First-principles data

With r2SCAN+rVV10, we obtain for Pt₃ZrO [#221] a volume per atom of 15.7 A^3/atom.

Calculations on BaAl₂ZrO₆ [#155] with SevenNet-l3i5 (machine-learned potential) yield a volume per atom of 11.1 A^3/atom.

With HSE, we obtain for WIrCoCu [#216] (pressurized to 6 GPa) a volume per atom of 13.1 A^3/atom.

Calculations on La₃TaS₇ [#63] (biaxially strained by +1% in the (001) plane) with r²SCAN yield a volume per atom of 24.7 A^3/atom.

Calculations on Al₂Nb₂C₃ [#12] with GGA-PBEsol yield a volume per atom of 11.5 A^3/atom.

Calculations on TiMoS2Te2 [P-6m2] with DFT-LDA yield a volume per atom of 20.7 A^3/atom.

Calculations on L21-TiNi₂Al with PET-OMat-S (machine-learned potential) yield a volume per atom of 12.7 A^3/atom.

Calculations on C11b Cr2Al [I4/mmm] (+1% uniaxial strain along [001]) with PET-OMat-S (machine-learned potential) yield a volume per atom of 12.9 A^3/atom.

Calculations on La₂S₂Te [#164] with PET-OMat-S (machine-learned potential) yield a volume per atom of 30.6 A^3/atom.

With DFT-LDA, we obtain for C6H10F6N2Si [P2/c] (at 8 GPa) a volume per atom of 7.2 A^3/atom. In experiments on C6H10F6N2Si (P2/c) at ambient pressure, the volume is 9.40 Å³/atom (100 K, diffraction).

With r2SCAN+D3(BJ), we obtain for C₂₂H₁₂S₂ [#4] (pressurized to 4 GPa) a volume per atom of 8.6 A^3/atom. As measured, C22H12S2 (P21) at ambient pressure has a volume of 10.66 Å³/atom (293 K, diffraction).

Calculations on HfCuSn [P63mc] with r²SCAN yield a volume per atom of 18.3 A^3/atom.